vacancy-ordered double perovskite caesium hexachloroplumbate(IV) by DFT (PBEsol) → frequency of the lowest Γ-point optical mode (negative values denote imaginary frequencies) 44.57 cm-1
AlB2-type vanadium diboride, at 10 GPa by PET-OMAD-S (machine-learned potential) → bulk elastic modulus 290 GPa; vs experiment: VB2 (P6/mmm): bulk modulus 262 GPa (high-pressure X-ray diffraction)
fluorite-type strontium dichloride (Fm-3m) by PET-OMAD-S+D3(BJ) (machine-learned potential) → longitudinal sound velocity v_l (polycrystalline) 4.382 km s⁻¹, transverse acoustic velocity v_T in polycrystalline form 2.214 km s⁻¹, Debye temperature Θ_D from the average sound velocity 247.8 K; vs experiment: longitudinal speed of sound 4.122 km/s (fluorite), transverse speed of sound 2.178 km/s (fluorite, 300 K, Hill average from single-crystal constants, resonance), Debye temperature 235.7 K (fluorite, 300 K, from elastic constants, from Hill average velocities, pulse ultrasonic elastic constants)
tetragonal hafnium(IV) silicate (HfSiO4) (I41/amd), at 12 GPa by DFT (PBE) (remark: doubtful) → effective mass of electrons 2.78 m₀
cubic disodium telluride (Na2Te) (Fm-3m) by DFT (PBEsol) → G_H 11.33 GPa, Hill Young's modulus E_H 28.64 GPa, C11 34.28 GPa, C12 13.18 GPa, C44 11.89 GPa, maximum zone-centre vibrational frequency of the computational cell 200.4 cm-1
Mg2Si (Fm-3m) by RPBE → average volume per atom 22.2 Å³/atom; vs experiment: volume 21.22 Å³/atom (diffraction)
trigonal CTaW (P3m1) by DFT (r2SCAN) → electrical resistivity at 300 K 11.9 μΩ cm
cubic aluminium (Al) (Fm-3m) by DFT (PBEsol) → DOS within ~0.2 eV of E_F 0.391 states/eV per atom, Fermi velocity averaged over the Fermi surface 14.94 10⁵ m/s, free-carrier plasma energy averaged over all directions 12.45 eV, ⟨ρλ⟩ (orientational average) 5.008 10⁻¹⁶ Ω m²; vs experiment: plasma energy 14.8 eV, product of resistivity and mean free path 7.6 10⁻¹⁶ Ω m² (single crystal, by Fuchs' model, residual resistivity against thickness)